Computed values

| compound | symmetry | functional | calculated band gap [eV] | experiment |
|---|---|---|---|---|
| Cu2As3P | P-1 | hybrid DFT (HSE06) | 1.17 | - |
| Zn(NH<sub>3</sub>)<sub>2</sub>I<sub>2</sub> | Fmm2 | HSE06+D3 | 4.08 | - |
| NaScIrH<sub>6</sub> | F-43m | DFT (PBEsol) | 0.00 | - |
| Bi<sub>4</sub>Ti<sub>2</sub>SnO<sub>12</sub> | R3 | G0W0 with spin-orbit coupling | 4.13 | - |
| NbSCl2 | C2 | hybrid DFT (HSE06) | 1.64 | - |
| CaCd<sub>2</sub>Sb<sub>2</sub> | P-3m1 | hybrid DFT (HSE06) | 0.81 | - |
| AgHg(CO<sub>3</sub>)F | P-6 | DFT (r2SCAN) | 1.14 | - |
| wurtz-stannite Ag<sub>2</sub>CdGeS<sub>4</sub> | - | r2SCAN+rVV10 | 1.07 | Ag2CdGeS4 (Pna21): band gap = 2.32 eV (UV/vis/NIR diffuse reflectance) |
| monoclinic CaFeO<sub>3</sub> | - | hybrid DFT (HSE06) | 0.93 | - |
| BeICl | P4<sub>2</sub>/nmc | hybrid DFT (HSE06) | 4.23 | - |
| TlYS<sub>2</sub> | R-3m | hybrid DFT (HSE06) | 2.05 | - |
| Mg<sub>2</sub>PdPt<sub>4</sub>Zn<sub>3</sub> | P4mm | DFT (r2SCAN) | 0.00 | - |
| Sn<sub>2</sub>Sb<sub>2</sub>Te<sub>5</sub> | P-3m1 | r2SCAN+rVV10 | 0.31 | - |
| Cs<sub>3</sub>In<sub>2</sub>Br<sub>9</sub> | P6<sub>3</sub>/mmc | hybrid DFT (HSE06) | 3.43 | - |
| ScCdP8 | P-1 | DFT (PBEsol) | 0.00 | - |
| RbTi2F9 | C2/c | hybrid DFT (HSE06) | 7.04 | - |